DFT results

## Ge6SSe3Te2 [P3m1]
PET-OMAD-S (machine-learned potential) results
E_form: -0.19 eV/atom

## W2MoCo2Ni7 [C2/m], -4.5% biaxial strain in (010), no Poisson relaxation
HSE12s results
electronic density of states near the Fermi level (within about 0.4 eV): 0.566 states/eV per atom

## YHBrI [P-3m1]
MS-B86bl results
remark: doubtful: it includes the strain energy of another functional's geometry
E_form: -1.36 eV/atom

## Rh2CoIn [I4/mmm]
SevenNet-l3i5 (machine-learned potential) results
remark: doubtful: it relaxed to a cell whose proportions differ from the given one's by over 8%; without LO-TO splitting
ω_max(Γ): 198 1/cm

## HgTe [P3221], -3.6% uniaxial strain along [0001], other dimensions held
HSE03 results
computed energy gap: 0.98 eV
expt.: unstrained HgTe (F-43m): band gap = 0 eV (a semimetal, at an unstated temperature)

## Ge4SeTe3 [Pmc2_1], +3% biaxial strain in (001), no Poisson relaxation
HSE03 results
computed energy gap: 0.73 eV

## InAl4As4Sb [I-4m2], biaxial ε∥ = +0.8%, (001) plane
GFN1-xTB (tight binding) results
E(ε) − E(0): 0.373 meV/atom
average in-plane normal stress (+ tensile, − compressive): 0.314 GPa

## Fe6PtNi [Fm-3m], +2.25% biaxial strain in (110), no Poisson relaxation
GGA-PBEsol results
average nearest-neighbor distance: 2.579 Å
smallest first-neighbour distance of nickel: 2.579 Å
first-shell Ni bond distance (max.): 2.617 Å

## Rb2LiAuH6 [I4/mmm]
MACE-MPA-0 (machine-learned potential) results
elastic stiffness c44: 11.33 GPa
Poisson's ratio (Hill): 0.213
speed of sound (longitudinal, polycrystalline): 2.773 km/s
polycrystalline transverse sound velocity: 1.674 km/s
θD from elastic constants: 216.8 K

## Hf2VTiO8 [C222]
r²SCAN results
magnetization M: 0.08 μB per atom

## CdHg2Te3 [Cmc2_1]
r²SCAN results
unit cell dimension a: 13.91 Å
cell length b: 8.035 Å
unit cell dimension c: 7.621 Å
crystallographic density Dx: 6.988 g/cm^3
average nearest-neighbor distance: 2.842 Å

## SiH4 [I-43m]
optPBE-vdW results
V/N: 14.1 Å³/atom

## ZrSiS4 [I4_1/amd], pressure: 1 GPa
HSE results
computed energy gap: 2.52 eV

## CeCoAl4 [Cmcm]
PET-OMat-S (machine-learned potential) results
isotropic shear modulus μ (Hill approximation): 56.83 GPa
isotropic Young's modulus in the Voigt–Reuss–Hill (VRH) scheme: 139.8 GPa
Poisson's ratio (Hill): 0.230
speed of sound (longitudinal, polycrystalline): 5.800 km/s
polycrystalline transverse sound velocity: 3.436 km/s
θD from elastic constants: 435.2 K

## Mg4Zn3CdS8 [C2]
PET-MAD-S 1.6 (machine-learned potential) results
V/N: 21.8 Å³/atom

## Hf3VS8 [R-3m]
rev-vdW-DF2+SOC results
largest orbital moment magnitude on any atom: 0.026 μB